Computed values

hexagonal Pd5AuSb3 [P63/mcm], at 2.5 GPa; r²SCAN; volume per atom: 17.6 Å3/atom
rhombohedral PbZn3S3Te [R3m]; PBEsol; volume per atom: 23.6 Å3/atom
NbPt2SSe5 [P3m1]; r2SCAN+rVV10; volume per atom: 21.7 Å3/atom
monoclinic NbMoWSSe5 [Cm]; rev-vdW-DF2; volume per atom: 20.4 Å3/atom
Ca2Co2CuO5 [Amm2], -1% biaxial strain in the (001) plane; PBEsol (remark: doubtful); volume per atom: 11.2 Å3/atom
Ti6CrSb2 [Amm2]; PBEsol; volume per atom: 17.2 Å3/atom
Si7GeSn6 [Imm2], at 8 GPa; MACE-MPA-0 (machine-learned potential); volume per atom: 24.1 Å3/atom
cubic NiPt3Si8 [Pm-3m], under biaxial strain of +1.2% in the (110) plane; PBEsol; volume per atom: 15.4 Å3/atom
CClF3 [Cmc21], at 4.5 GPa; rVV10; volume per atom: 12.6 Å3/atom
MoFeIr2 [P4/mmm], -2.4% uniaxial strain along [001]; MACE-MPA-0 (machine-learned potential); volume per atom: 13.8 Å3/atom
rhombohedral BaIrF6 [R-3m], +1.5% strain applied along the [11-20] axis; r²SCAN; volume per atom: 14.8 Å3/atom [measured: unstrained BaIrF6 (R-3): volume 14.38 Å³/atom (293 K, diffraction)]
orthorhombic LaBiIn2O6 [Pmn21]; r²SCAN; volume per atom: 13.9 Å3/atom
hexagonal MoGe2 [P6222], under biaxial strain of +1.5% in the (0001) plane; r2SCAN+D3(BJ)-ATM; volume per atom: 15.2 Å3/atom [measured: unstrained MoGe2 (Pnma): volume 15.65 Å³/atom (diffraction)]
In4AlN3Sb2 [Imm2]; r²SCAN; volume per atom: 21.1 Å3/atom
γ-MoC [P-6m2], +1% strain applied along the [1-100] axis; MACE-MPA-0 (machine-learned potential); volume per atom: 10.3 Å3/atom
PbSn2ZnTe4 [P4mm], at 6 GPa; PET-OMAD-S (machine-learned potential); volume per atom: 26.7 Å3/atom